DFT results

Compound, Symmetry, Case, Method, Result, experiment
W2SSe2Te, "P3m1, no. 156", (0001)-plane biaxial strain: +0.8%, LDA, calculated smallest direct gap 0.799 eV, -
orthorhombic-I ZrO2, Pbca, -0.8% biaxial strain in the (001) plane, evGW0@PBEsol, calculated smallest direct gap 5.685 eV, "unstrained ZrO2 (monoclinic, P21/c): smallest direct gap = 5.3 eV (electron energy loss spectroscopy)"
Ca2NiPtO6, P-3m1, -, mBEEF, calculated smallest direct gap 1.483 eV, -
C7H3F2P, "P2_1/m, no. 11", -, HISS+SOC, calculated smallest direct gap 3.935 eV, -
Al4PAsSb2, "Cm, no. 8", under uniaxial strain of -1.5% in the [001] direction, GW (G0W0@r²SCAN), calculated smallest direct gap 1.814 eV, -
Ag2CdGeSe3Te, Cm, -, GW (G0W0@r²SCAN), calculated smallest direct gap 0.589 eV, -
ScGaNb2O8, "P-1, no. 2", -, r²SCAN0, calculated smallest direct gap 6.003 eV, -
LaHBrI, "P3m1, no. 156", keeping the LuHBrI lattice, r²SCAN+D3(BJ), calculated smallest direct gap 2.807 eV, -
MgCdZn4Te6, "P3m1, no. 156", -, GW (G0W0@HSE06), calculated smallest direct gap 2.304 eV, -
calcium metavanadate, "C2/m, no. 12", (001)-plane biaxial strain: -1.2%, mBJ, calculated smallest direct gap 3.752 eV, -
Bi3NbO7, C2221, +0.8% biaxial strain in the (010) plane, evGW0@r²SCAN, calculated smallest direct gap 3.129 eV, -
SrSiOSe2, P212121, -, BLYP, calculated smallest direct gap 3.410 eV, -
Pb4ZnSe3Te2, "R-3m, no. 166", -, r²SCAN+rVV10, calculated smallest direct gap 0.704 eV, -
zirconium disulfide, "P6_3/mmc, no. 194", -, MS-PBEl, calculated smallest direct gap 1.088 eV, -
C6H8N2O4, "P2_1/c, no. 14", -, HSE06+D3(BJ), calculated smallest direct gap 4.740 eV, -
Ag2HgSiSTe3, "Cm, no. 8", -, HSE06, calculated smallest direct gap 1.121 eV; hole mass (harmonic mean over directions) 0.257 m_e, -
Cs2ZrI3Cl3, Fmm2, -, HSE06, calculated smallest direct gap 2.994 eV, -
BaAl2ZrO6, R32, at 12 GPa, HSE06@PBE, calculated smallest direct gap 5.016 eV, -
zirconium titanate, "R-3m, no. 166", -, r²SCANh, calculated smallest direct gap 3.107 eV, "ZrTiO4 (alloy, Pbcn): band gap = 3.65 eV (diffuse reflectance at room temperature)"
GaBN2, "R3m, no. 160", -, r2SCAN, calculated smallest direct gap 3.758 eV, -
InAlTeSe2, Cm, -, HSE06+D3(BJ), calculated smallest direct gap 1.036 eV; hole mass (harmonic mean over directions) 0.582 m_e, -
C3H8ClNO4, "P2_1/c, no. 14", external pressure of 2 GPa, HSE06+D3, calculated smallest direct gap 8.422 eV, -
silver gallium sulfide, "P3m1, no. 156", under uniaxial strain of -3% in the [11-20] direction, HSE06, "calculated smallest direct gap 1.703 eV; hole mass (harmonic mean over directions) 0.679 m_e; energy relative to the unstrained cell -4.866 meV/atom; uniaxial stress, positive in tension -0.274 GPa", unstrained AgGaS2 (I-42d): band gap = 2.73 eV (direct)
C26H28N4O2, "P2_1/c, no. 14", external pressure of 1 GPa, non-SCC DFTB+LJ (tight binding), calculated smallest direct gap 1.960 eV, -